According to GGA-PBEsol, willemite-II Si₃N₄ (at 15 GPa) has a computed energy gap of 4.01 eV. Experimentally, Si3N4 (amorphous) at ambient pressure has a band gap of 5.0 eV (298 K).
At the GW (G₀W₀@PBEsol) level, LaSi₂TaO₈ in No. 119 shows a computed energy gap of 4.91 eV.
At the MACE-MPA-0+D3(BJ) (machine-learned potential) level, MgTiO3 in Pm-3m shows a K_0 of 174 GPa. Experimentally, MgTiO3 (R-3) has a bulk modulus of 161 GPa (single crystal, high-pressure single-crystal X-ray diffraction).
According to r2SCAN meta-GGA, Cd₂SeSO₆ in No. 6 (remark: doubtful: it includes the strain energy of another functional's geometry) has an enthalpy of formation of -1.20 eV/atom.
At the GGA-PBE level, rhombohedral Al₄C₃ (+1.5% biaxial strain in the (0001) plane) shows an ε_zz (z normal to the (0001) plane) of -0.432 %.
According to rev-vdW-DF2, NbMoSe₃S in No. 156 has a K_0 of 50 GPa.
At the GGA-PBEsol level, TaCu in No. 123 shows an elastic-constant Debye temperature T_D of 289.9 K.
According to GGA-PBE, Pb2SeTe in R-3m (+1% biaxial strain in the (0001) plane, other dimensions held) (remark: without LO-TO splitting) has an ω_max(Γ) of 115 cm-1.
At the GGA-PBE level, Au2InSb in P21/m shows an enthalpy of formation of -0.12 eV/atom.
At the PET-MAD-S 1.6 (machine-learned potential) level, Ga₃PAs₂ in No. 156 (+0.5% biaxial strain in the (0001) plane) shows a lowest q = 0 optical phonon frequency ν_opt (minus sign if imaginary) of 58.68 cm-1.
According to GGA-PBEsol, LiNbO3-type LiTaO₃ has a lowest q = 0 optical phonon frequency ν_opt (minus sign if imaginary) of 140.6 cm-1 and a mean clamped-ion dielectric constant of 5.189. When it is measured, the electronic permittivity is 4.75 (single crystal, at 500 nm, along c, square of index near 500 nm, not long-wavelength limit).
At the r2SCAN meta-GGA level, Ga₂AlPAs₂ in No. 119 shows a computed energy gap of 1.79 eV.
According to DFT-LDA, Fe₇Ni in No. 12 (-1% biaxial strain in the (001) plane) has an atomic volume of 10.3 A^3/atom.
At the GGA-PBEsol level, 2H-Si (+4.5% biaxial strain in the (0001) plane) (remark: without LO-TO splitting) shows an ω_max(Γ) of 483 cm-1. In experiments on unstrained Si (4-layer polytype, P63/mmc), the highest zone-centre phonon is 516 cm⁻¹ (powder, Raman at room temperature).
At the r2SCAN+rVV10 level, Zn2InAlO5 in P63/mmc (+2% biaxial strain in the (0001) plane) shows a strain energy E_s of 7.855 meV atom⁻¹ and an avg. in-plane stress (+ = tension) of 5.434 GPa.
According to GGA-PBE, AuIn₄ in No. 12 (+2% biaxial strain in the (100) plane, other dimensions held) has a near-Fermi-level density of states (DOS, window half-width ≈ 0.2 eV) of 0.412 states/eV per atom.
At the DFT-LDA level, alpha-Zr shows a near-Fermi-level density of states (DOS, window half-width ≈ 0.2 eV) of 1.057 states/eV per atom and an average band velocity magnitude at E_F of 2.927 10⁵ m/s.
According to rigid-ion Morse (force field), ZrSnSi₂O₈ in No. 71 has an atomic volume of 10.3 A^3/atom.
At the GGA-PBE level, w-AlN shows a computed E_g^dir of 4.056 eV. When it is measured, the band gap is 6.0 eV (wurtzite, 300 K).
According to GGA-PBE, Zn₃S₂Se in No. 156 (+2.4% biaxial strain in the (11-20) plane, other dimensions held) has a lowest q = 0 optical phonon frequency ν_opt (minus sign if imaginary) of 57.60 cm-1.
At the GGA-PBE level, Sr4In2PN in Amm2 (+2% uniaxial strain along [100]) shows a length of lattice vector a of 5.670 angstrom, a b-axis length of 3.920 angstrom, a length of lattice vector c of 22.16 angstrom, a volumetric mass density of 4.216 g/cc, a mean distance to the closest neighbouring atom of 2.875 angstrom and a shortest P–neighbor distance in the first coordination shell of 2.907 angstrom.
According to GGA-PBEsol, HfZrSi₂O₈ in No. 119 (-2.4% uniaxial strain along [100]) has a m_h* (harmonic average over directions) of 2.101 m_e, a strain energy E_s of 8.016 meV atom⁻¹ and a stress along the uniaxial loading direction (positive for tension) of -9.721 GPa.
At the MEAM (force field) level, CoCu in No. 74 shows an atomic volume of 11.6 A^3/atom.
According to GGA-PBE, LaYCo₂Ge₄ in No. 71 has an enthalpy of formation of -0.67 eV/atom.
At the HSE06 hybrid DFT level, InTe in No. 194 (-3.6% biaxial strain in the (0001) plane, other dimensions held) shows a computed E_g^dir of 1.460 eV. As measured, InTe (P63/mmc) has a band gap of 2.1 eV (film, 1 layer, scanning tunnelling spectroscopy).
At the HSE06@PBE level, a 2D sheet of SnBiSbTe₄ (+1% uniaxial strain in its plane, at right angles to a shortest lattice vector) shows a computed energy gap of 0.92 eV.
At the MACE-MPA-0 (machine-learned potential) level, Al2AsSb in P-4m2 (-2% biaxial strain in the (001) plane) shows a strain energy E_s of 5.111 meV atom⁻¹ and an avg. in-plane stress (+ = tension) of -1.570 GPa.
At the GGA-PBEsol level, InGaScAlO₆ in No. 8 shows a conduction-band effective mass of 0.32 m_e.
According to GGA-PBEsol, ZrMoSi₂ in No. 25 has a computed energy gap of 0.00 eV.
At the PBE+D3(BJ) level, PtSSe in No. 164 (P-3m1 order with 12% unlike pairs) shows a volumetric mass density of 9.173 g/cc, a mean distance to the closest neighbouring atom of 2.462 angstrom, a length of lattice vector a of 3.674 angstrom and a length of lattice vector c of 18.96 angstrom.
According to r2SCAN meta-GGA, Li₃Mn₂CoO₆ in No. 1 has a maximum site-projected spin moment of 3.690 Bohr magnetons.
According to rev-vdW-DF2, YAl₃B₂N₆ in No. 8 (remark: doubtful) has a m_h* (harmonic average over directions) of 1.041 m_e.